Task: estimate the r²SCAN+D3(BJ) result for AlZn2LiO4 (space group I-42m, no. 121).
Answer: static permittivity 7.0

Q: What does DFT (PBEsol) give for Pt4Ti4GeSi3 (space group I-42m, no. 121) (remark: doubtful)?
A: The static permittivity is 23.3.

Q: What does r²SCAN+D3(BJ) give for YInO3 (space group Pnma) (-0.8% biaxial strain in the (010) plane)?
A: The static permittivity is 25.4.
Experimentally, unstrained YInO3 (P63cm) has a static permittivity of 10 (295 K, impedance spectroscopy).

Q: What does r2SCAN meta-GGA give for InFrO2 (space group I-42d, no. 122) (uniaxially strained by +2% along [100])?
A: The static permittivity is 13.0.

Task: estimate the DFT (PBEsol) result for AlInO2 (space group I4mm) (+1% uniaxial strain along [110]).
Answer: static permittivity 10.1

Task: estimate the DFT (PBEsol) result for Bi3YO4Se2 (space group Amm2, no. 38).
Answer: static permittivity 71.2

Q: What does DFT (PBEsol) give for In2Zn2MgO6 (space group R3m, no. 160) ((11-20) plane strained biaxially by -1%) (remark: doubtful)?
A: The static permittivity is 13.3.

Task: estimate the DFT (PBEsol) result for lithium niobate-type ZnGeO3 (uniaxially strained by +2% along [11-20]).
Answer: static permittivity 19.8

Task: estimate the DFT (PBEsol) result for Zn4BeMgSe6 (space group P3m1, no. 156).
Answer: static permittivity 9.5

Task: estimate the DFT (PBEsol) result for Mg2CaP2O8 (space group P-3, no. 147).
Answer: static permittivity 7.6

Task: estimate the r2SCAN meta-GGA result for Cs3PS3 (space group R3m, no. 160) (+1.5% axial strain along [1-100] at fixed cross-section).
Answer: static permittivity 9.1

Q: What does r2SCAN meta-GGA give for CaRbCsH4 (space group I4mm, no. 107) (applied [100]–[001] shear of +3%)?
A: The static permittivity is 8.4.

Task: estimate the r2SCAN meta-GGA result for WBa3O6 (space group C2/m, no. 12).
Answer: static permittivity 28.4

Q: What does r2SCAN meta-GGA give for K2Cs2OAt2 (space group I4/mmm, no. 139) (in the Cs2Rb2OAt2 lattice)?
A: The static permittivity is 9.8.

Q: What does r2SCAN meta-GGA give for Th4N4ClF3 (space group Cm)?
A: The static permittivity is 14.9.

Task: estimate the r2SCAN meta-GGA result for KNa4H5 (space group R-3m, no. 166).
Answer: static permittivity 8.7

Q: What does DFT (PBEsol) give for t-HfO2 (uniaxially strained by +1% along [110])?
A: The static permittivity is 106.1.
In experiments on HfO2 (phase not stated), the static permittivity is 25 (gate dielectric).

Task: estimate the DFT (PBEsol) result for PtRuTiHfSb2 (space group Cc, no. 9) (uniaxially strained by +1.6% along [010]) (remark: doubtful).
Answer: static permittivity 26.8

Task: estimate the r²SCAN+D3(BJ) result for Li3PSe4 (space group I-42m, no. 121).
Answer: static permittivity 7.1

Task: estimate the r2SCAN meta-GGA result for Be2ZnCdSe4 (space group Pc).
Answer: static permittivity 9.0

Task: estimate the r2SCAN meta-GGA result for Al2CuAgO4 (space group P-6m2, no. 187).
Answer: static permittivity 9.6

Q: What does r2SCAN meta-GGA give for V2YLaO8 (space group I-4, no. 82) (-3% biaxial strain in (100), no Poisson relaxation)?
A: The static permittivity is 15.8.

Task: estimate the r2SCAN meta-GGA result for Zn2MgSeTe2 (space group Imm2, no. 44) (applied [100]–[010] shear of +6.75%).
Answer: static permittivity 9.2

Task: estimate the r2SCAN meta-GGA result for MgSbSe2I (space group C2/m, no. 12) (+1.6% axial strain along [100] at fixed cross-section).
Answer: static permittivity 22.3

Q: What does r2SCAN meta-GGA give for CsBr (space group P63/mmc)?
A: The static permittivity is 5.0.
In experiments on CsBr (Pm-3m), the static permittivity is 6.6.

Task: estimate the r²SCAN+D3(BJ) result for RbInC2O6 (space group R-3).
Answer: static permittivity 6.9

Q: What does r2SCAN meta-GGA give for Sr3AsClBr2 (space group P4/mmm, no. 123)?
A: The static permittivity is 9.6.

Q: What does r²SCAN+D3(BJ) give for SnCaSi2O7 (space group C2, no. 5)?
A: The static permittivity is 9.2.

Task: estimate the DFT (PBEsol) result for BaSr2CaO4 (space group Cmmm) (-2.4% biaxial strain in the (001) plane).
Answer: static permittivity 23.4

Task: estimate the DFT (PBEsol) result for HfMgSiO5 (space group Cc, no. 9) (pressure: 4 GPa).
Answer: static permittivity 10.9

Q: What does r2SCAN meta-GGA give for NaIBr2 (space group P6_3/mmc, no. 194)?
A: The static permittivity is 7.9.

Q: What does DFT (PBEsol) give for PbHf3Ba4O12 (space group P4/mmm, no. 123) (remark: doubtful: two programs disagree under PBEsol)?
A: The static permittivity is 52.2.